Computed values

Q: What does r2SCAN meta-GGA give for TaNb4As5 (C2/m)?
A: The density of states within about 0.2 eV of the Fermi level is 0.549 states/eV per atom.

Task: estimate the DFT-LDA result for β-MgCl2.
Answer: volume 20.7 Å³/atom
Experiment gives it a volume of 22.68 Å³/atom (diffraction).

Task: estimate the WC result for LiRhAl2 (Fm-3m) (on the lattice of LiRhGa2).
Answer: density of states within about 0.2 eV of the Fermi level 0.376 states/eV per atom and mean Fermi velocity 8.108 10⁵ m/s

Task: estimate the r2SCAN meta-GGA result for orthorhombic Ga2 In2 Se1 Te3 (Fmm2) (biaxial ε∥ = -1.5%, (100) plane).
Answer: calculated smallest direct gap 0.632 eV